Computed values

When NbVC2 (P-6m2) is calculated with PET-OMat-S (machine-learned potential) (remark: without LO-TO splitting), the highest-frequency Γ mode without LO–TO splitting is 708 cm-1.
We ran PBEsol on hcp Li (P63/mmc) (remark: without LO-TO splitting) and found that its highest-frequency Γ mode without LO–TO splitting is 325 cm-1.
When Al3NP2 (P3m1) (+0.8% biaxial strain in the (11-20) plane) is calculated with PBEsol (remark: without LO-TO splitting), the highest-frequency Γ mode without LO–TO splitting is 657 cm-1.
When RuCoSi2 (#123) is calculated with LDA (remark: without LO-TO splitting), the highest-frequency Γ mode without LO–TO splitting is 474 cm-1.
We ran PBEsol on NbRuAl2 (#119) (remark: without LO-TO splitting) and found that its highest-frequency Γ mode without LO–TO splitting is 361 cm-1.
We ran PBEsol on TaW3 (#221) (remark: without LO-TO splitting) and found that its highest-frequency Γ mode without LO–TO splitting is 197 cm-1.
We ran PBEsol on B2 PdMg (remark: without LO-TO splitting) and found that its highest-frequency Γ mode without LO–TO splitting is 250 cm-1.
We ran r2SCAN on rock-salt TaC (Fm-3m) (+1.6% biaxial strain in the (001) plane) (remark: without LO-TO splitting) and found that its highest-frequency Γ mode without LO–TO splitting is 563 cm-1.
When YSi2 (P6/mmm) is calculated with PBEsol (remark: without LO-TO splitting), the highest-frequency Γ mode without LO–TO splitting is 418 cm-1.
When Pb2SnSTe2 (#164) is calculated with PBEsol (remark: without LO-TO splitting), the highest-frequency Γ mode without LO–TO splitting is 179 cm-1.
When half-Heusler ScNiSb (F-43m) (-2.4% uniaxial strain along [001]) is calculated with PBEsol (remark: without LO-TO splitting), the highest-frequency Γ mode without LO–TO splitting is 269 cm-1.
We ran PBEsol on LiRuAl2 (#225) (remark: without LO-TO splitting) and found that its highest-frequency Γ mode without LO–TO splitting is 456 cm-1.
We ran PBEsol on cubic perovskite CsHgF3 (at 5 GPa) (remark: without LO-TO splitting) and found that its highest-frequency Γ mode without LO–TO splitting is 427 cm-1.
When CsCl-type MgAu (-1.6% uniaxial strain along [001]) is calculated with PBEsol (remark: without LO-TO splitting), the highest-frequency Γ mode without LO–TO splitting is 206 cm-1.
When Ga2AlP3 (#119) is calculated with PBEsol (remark: without LO-TO splitting), the highest-frequency Γ mode without LO–TO splitting is 444 cm-1.
When cubic antiperovskite Ca3NSb is calculated with PBEsol (remark: without LO-TO splitting), the highest-frequency Γ mode without LO–TO splitting is 320 cm-1.
We ran CHGNet 0.3.0 (machine-learned potential) on hcp Hf (P63/mmc) (at 4 GPa) (remark: without LO-TO splitting) and found that its highest-frequency Γ mode without LO–TO splitting is 99 cm-1.
When Cd2MgS2Se (#119) is calculated with PBEsol (remark: without LO-TO splitting), the highest-frequency Γ mode without LO–TO splitting is 337 cm-1.
When γ-CuTi-type TiAg is calculated with PET-OMAD-S (machine-learned potential) (remark: without LO-TO splitting), the highest-frequency Γ mode without LO–TO splitting is 287 cm-1.
When SrP (#189) is calculated with PET-OMAD-S (machine-learned potential) (remark: without LO-TO splitting), the highest-frequency Γ mode without LO–TO splitting is 418 cm-1.
We ran PET-OMAD-S (machine-learned potential) on NaSn (#123) (remark: without LO-TO splitting) and found that its highest-frequency Γ mode without LO–TO splitting is 169 cm-1.
When CaMg2As2 (#164) is calculated with PBEsol (remark: without LO-TO splitting), the highest-frequency Γ mode without LO–TO splitting is 278 cm-1.
We ran PBEsol on SrMg2As2 (P-3m1) (remark: without LO-TO splitting) and found that its highest-frequency Γ mode without LO–TO splitting is 266 cm-1.
We ran MACE-MPA-0 (machine-learned potential) on BaMg4 (#139) (remark: without LO-TO splitting) and found that its highest-frequency Γ mode without LO–TO splitting is 214 cm-1.
When TaTiC2 (P4/mmm) is calculated with PET-OMAD-S (machine-learned potential) (remark: without LO-TO splitting), the highest-frequency Γ mode without LO–TO splitting is 654 cm-1.
We ran PBEsol on W2Al3 (#139) (remark: without LO-TO splitting) and found that its highest-frequency Γ mode without LO–TO splitting is 356 cm-1.
We ran PET-OMAD-S (machine-learned potential) on SrPb (#63) (remark: without LO-TO splitting) and found that its highest-frequency Γ mode without LO–TO splitting is 114 cm-1.
When WVC (#119) is calculated with r2SCAN (remark: without LO-TO splitting), the highest-frequency Γ mode without LO–TO splitting is 835 cm-1.
When Ni2AgGe (#225) is calculated with PBEsol (remark: without LO-TO splitting), the highest-frequency Γ mode without LO–TO splitting is 227 cm-1.
We ran PBEsol on Ti3InN (Pm-3m) (remark: without LO-TO splitting) and found that its highest-frequency Γ mode without LO–TO splitting is 603 cm-1.
When hexagonal Na3P (+1% biaxial strain in the (0001) plane) is calculated with r2SCAN (remark: without LO-TO splitting), the highest-frequency Γ mode without LO–TO splitting is 231 cm-1.
Experimentally, BP (zinc blende, F-43m) at ambient pressure has a highest zone-centre phonon of 794 cm⁻¹ (300 K, Raman scattering). We ran PBEsol on wurtzite BP (#186) (at 8 GPa) (remark: without LO-TO splitting) and found that its highest-frequency Γ mode without LO–TO splitting is 844 cm-1.